Calculated properties

| formula | symmetry | theory | volume per atom [Å³/atom] | observed |
|---|---|---|---|---|
| IrSiAs3 | Pc | DFT-r2SCAN | 18.4 | - |
| La2CuSbSe4S | Pnma | r²SCAN+rVV10 | 24.2 | - |
| LiTb4Ga6Al6 | Im-3m | DFT-r2SCAN | 18.9 | - |
| double perovskite Ba2ScNbO6 | Fm-3m | DFT-r2SCAN | 14.0 | - |
| BaSn7S8 | Cm | r²SCAN+rVV10 | 25.8 | - |
| Ti3N2S2 | P-3m1 | DFT-r2SCAN | 13.4 | - |
| HfTi2N2 | Immm | DFT-r2SCAN | 12.3 | - |
| NaZnAlS3 | Pmn2_1 | DFT-r2SCAN | 21.0 | - |
| K4CuIn5Se10 | P-1 | r²SCAN+rVV10 | 28.1 | - |
| W3O6(P2O7) | Amm2 | r²SCAN+rVV10 | 13.8 | W3O6(P2O7) (Pnma): volume = 13.77 Å³/atom (diffraction) |
| Mg2CdSeS2 | Cmc2_1 | r²SCAN+rVV10 | 24.4 | - |
| CaZr2O2N2 | Cmc2_1 | rev-vdW-DF2 | 12.8 | - |
| ScZrN2 | P4/mmm | DFT-PBEsol | 11.5 | - |
| Na2UF6 | P-3 | r²SCAN+U | 12.8 | Na2UF6 (P3): volume = 13.01 Å³/atom (diffraction) |
| ordered Cs1.5K0.5HfO3 | P6_3/mcm | DFT-r2SCAN | 17.7 | - |
| W4FeB4 | C2/m | DFT-PBEsol | 10.2 | - |
| LaAcSb2 | R-3m | DFT-r2SCAN | 37.4 | - |
| WO2 | P-6m2 | r²SCAN+rVV10 | 12.3 | WO2 (P21/c): volume = 11.09 Å³/atom (diffraction) |
| TaNbMoSi6 | P2/m | DFT-r2SCAN | 14.1 | - |
| PbBi2Te2Se2 | R-3m | HSE06+D3 | 29.9 | - |
| Na2SnBrCl3 | Imm2 | r²SCAN+rVV10 | 27.0 | - |
| Tl3MnO4 | P6_3 | r²SCAN+U | 21.0 | - |
| Ba2AgAsTe | P6_3/mmc | r²SCAN+rVV10 | 33.1 | - |
| SrSbF | P2_1/m | vdW-DF-cx | 25.0 | - |